DFT results

crystal	space group	case	method	calculated direct band gap [eV]	lab value
monoclinic Al1 Mg1 O5 P1	No. 14	-	rev-vdW-DF2	5.029	-
orthorhombic Al1 As3 Ga3 P1	No. 38	+1.6% uniaxial strain along [010]	HSE06@PBE	1.341	-
tetragonal Cd2 Mg1 O4 Sn1	No. 99	at 7.5 GPa	HSE03	1.820	-
rock-salt lead sulphide	-	-	WC	0.189	smallest direct gap = 0.41 eV (rocksalt, 300 K, direct)
orthorhombic sodium niobium oxide (NaNbO3)	No. 33	-	HSE06@PBE	4.358	NaNbO3 (Pbcm): smallest direct gap = 4.45 eV (295 K, spectroscopic ellipsometry)
tetragonal Cd1 Hg2 Mg2 Te5	No. 119	-3% biaxial strain in the (110) plane	DFT (LDA)	0.456	-
trigonal Pt2 S6 Sn1	No. 162	-1% biaxial strain in the (0001) plane	HSE06@PBE	1.761	-
TiSi5C6	P3m1	-	HSE03	2.101	-
Y6ScInN8	C2/m	-	DFT-PBE	0.761	-
Sr2TiSnO6	Fm-3m	-	DFT-PBEsol	3.174	-
tetragonal Ba4 K1 O1 Sb3	No. 140	-	DFT-PBE	1.094	-
monoclinic Ga2 N7 Sc5	No. 12	-	AM05	0.991	-
germanium(IV) sulfide (GeS2)	-	2D slab, +1.5% uniaxial strain in its plane, at right angles to a shortest lattice vector	WC	1.550	-
Al8Se5S3	Pm	+0.8% biaxial strain in the (001) plane	GLLB-SC	2.169	-
monoclinic ordered InSe0.25S0.75	No. 6	+2.4% shear strain between [001] and [010]	WC	1.332	-
monoclinic Al3 In2 N6 Y1	No. 8	-	DFT-r2SCAN	2.045	-
tetragonal Mg1 O2 Sn1	No. 99	-	DFT-r2SCAN	2.448	-
33R-carborundum	No. 160	+1.6% uniaxial strain along [0001]	AM05	3.020	unstrained SiC (cubic, F-43m): smallest direct gap = 6.0 eV (300 K)
rhombohedral Ga1 In1 Se1 Te1	No. 160	-	PBEsol+D3	0.280	-
gamma-CuBr	F-43m	+2% uniaxial strain along [111]	DFT-PBEsol	0.402	unstrained CuBr (zinc blende, F-43m): band gap = 3.07 eV (0 K, direct)
trigonal ordered Ge0.25Si0.75C	No. 156	-	DFT-PBEsol	3.197	-
tetragonal zirconium orthogermanate (ZrGeO4)	No. 115	on the lattice of ZrTiO4	r2SCANh	1.936	-
GeBi4Te7	P-3m1	+4.5% shear strain between [1-100] and [0001]	PBE0	1.256	unstrained GeBi4Te7 (layered, alternating Bi2Te3 quintuple and GeBi2Te4 septuple layers, PbBi4Te7 type, P-3m1): band gap = 0.17 eV (single crystal, 23 K, ARPES)
monoclinic tantalum(V) oxide (Ta2O5)	No. 8	-	HSE06@PBE	5.078	Ta2O5 (Amm2): band gap = 4.0 eV (powder, diffuse reflectance)